{"compound": "FeB-type TiSi", "space_group": "Pnma", "system": "-1% uniaxial strain along [100]", "method": "MACE-MPA-0 (machine-learned potential)", "V/N [Å³/atom]": 14.7}
{"compound": "ordered SnSe0.5Te0.5", "space_group": "R-3m", "method": "PBEsol", "V/N [Å³/atom]": 28.6}
{"compound": "HfZrTiN3", "space_group": "P3m1", "method": "PBE", "V/N [Å³/atom]": 11.2}
{"compound": "InGa3P4", "space_group": "P3m1", "method": "r2SCAN", "V/N [Å³/atom]": 21.6}
{"compound": "hcp Ir", "space_group": "P63/mmc", "method": "LAK", "V/N [Å³/atom]": 14.7, "experimental value": "Ir (Fm-3m): volume 14.15 Å³/atom (diffraction)"}
{"compound": "ordered Sn0.5Ge0.5Bi2Te4", "space_group": "C2/m", "system": "-0.75% biaxial strain in the (001) plane", "method": "PBE", "V/N [Å³/atom]": 32.5}
{"compound": "YSc6N7", "space_group": "C2/m", "system": "+1% biaxial strain in the (010) plane", "method": "TPSS", "V/N [Å³/atom]": 12.1}
{"compound": "NbTiHf2Si4", "space_group": "Pmmm", "method": "PBE", "V/N [Å³/atom]": 16.5}
{"compound": "SiH4", "space_group": "Cmcm", "method": "LDA", "V/N [Å³/atom]": 6.7}
{"compound": "BiTaTe4", "space_group": "R-3m", "method": "PBE", "V/N [Å³/atom]": 32.9}
{"compound": "zincblende GaN", "system": "+1.2% biaxial strain in the (110) plane", "method": "GFN1-xTB (tight binding)", "V/N [Å³/atom]": 13.1, "experimental value": "unstrained GaN (P63mc): volume 11.52 Å³/atom (diffraction)"}
{"compound": "GaNbO4", "space_group": "C2/m", "method": "PBEsol", "V/N [Å³/atom]": 12.4, "experimental value": "GaNbO4 (C2): volume 12.59 Å³/atom (diffraction)"}
{"compound": "Pt2GeSi", "space_group": "P4/mmm", "system": "at 2 GPa", "method": "PET-OMat-S (machine-learned potential)", "V/N [Å³/atom]": 15.5}
{"compound": "KCdWNbO6", "space_group": "F-43m", "method": "LDA", "V/N [Å³/atom]": 12.0}
{"compound": "ZrTaVSi6", "space_group": "P2", "method": "r2SCAN", "V/N [Å³/atom]": 14.5}
{"compound": "Pt2Mn5Re", "space_group": "Amm2", "system": "-2.4% uniaxial strain along [001]", "method": "PBEsol", "V/N [Å³/atom]": 11.9}
{"compound": "RuPI", "space_group": "P-6m2", "method": "rev-vdW-DF2", "V/N [Å³/atom]": 21.2}
{"compound": "cubic perovskite ZrPbO3", "method": "PBEsol", "V/N [Å³/atom]": 14.3, "experimental value": "ZrPbO3 (Pbam): volume 14.27 Å³/atom (100 K, diffraction)"}
{"compound": "GeC", "space_group": "Cm", "method": "PET-OMAD-S (machine-learned potential)", "V/N [Å³/atom]": 12.3}
{"compound": "KGe2Br5", "space_group": "I4/mcm", "method": "PBEsol", "V/N [Å³/atom]": 29.1}
{"compound": "rock-salt SnSb", "space_group": "Fm-3m", "system": "+1.6% biaxial strain in the (001) plane", "method": "PBEsol", "V/N [Å³/atom]": 29.0, "experimental value": "unstrained SnSb (Fm-3m): volume 28.79 Å³/atom (diffraction)"}
{"compound": "Li2TeO3", "space_group": "Cc", "system": "-0.5% biaxial strain in the (100) plane", "method": "PET-OMat-S (machine-learned potential)", "V/N [Å³/atom]": 12.9, "experimental value": "unstrained Li2TeO3 (C2/m): volume 27.53 Å³/atom (diffraction)"}
{"compound": "MgZnSi2N4", "space_group": "P21", "system": "+0.75% biaxial strain in the (001) plane", "method": "PBEsol", "V/N [Å³/atom]": 10.6}
{"compound": "Sc2MoN2O2", "space_group": "P-6m2", "system": "at 2.5 GPa", "method": "CHGNet 0.3.0 (machine-learned potential)", "V/N [Å³/atom]": 12.2}
{"compound": "monoclinic AlGaO3", "system": "+3.6% biaxial strain in the (010) plane", "method": "r²SCAN+D3(BJ)-ATM", "V/N [Å³/atom]": 10.5}
{"compound": "VBiO4", "space_group": "Cmmm", "method": "PBEsol", "V/N [Å³/atom]": 12.7, "experimental value": "VBiO4 (Pbcn): volume 13.51 Å³/atom (diffraction)"}
{"compound": "Al2ScInO6", "space_group": "I-42m", "method": "MACE-MPA-0 (machine-learned potential)", "V/N [Å³/atom]": 9.9}
{"compound": "FeRu", "space_group": "P4/mmm", "system": "+0.5% uniaxial strain along [100]", "method": "PBE+D2", "remark": "doubtful", "V/N [Å³/atom]": 11.7}
{"compound": "WNbO5", "space_group": "Pmc21", "method": "PBE", "V/N [Å³/atom]": 17.9}
{"compound": "tetragonal Ru2Sr3O7", "system": "-0.75% uniaxial strain along [110]", "method": "PBE", "V/N [Å³/atom]": 13.4, "experimental value": "unstrained Ru2Sr3O7 (I4/mmm): volume 12.96 Å³/atom (diffraction)"}
{"compound": "ZnCo2Li3O6", "space_group": "C2/m", "method": "PBEsol", "V/N [Å³/atom]": 8.3}
{"compound": "W2ThLaB8", "space_group": "Amm2", "system": "+0.75% biaxial strain in the (001) plane", "method": "SevenNet-0 (machine-learned potential)", "V/N [Å³/atom]": 11.6}